Within DFT-HSE06, KCuSc2S4 (potassium copper scandium sulfide) in Cmcm is found to have a theoretical smallest direct gap of 1.85 eV.

In the lab, CuScS2 (P3m1) shows a smallest direct gap of 2.3 eV (optical absorption). Within r2SCANh, CuScS2 (copper scandium sulfide) in P3m1 is found to have a theoretical smallest direct gap of 2.47 eV, a calculated density of 3.94 g/cm3 and a decomposition energy (negative if stable) of -28 meV/atom.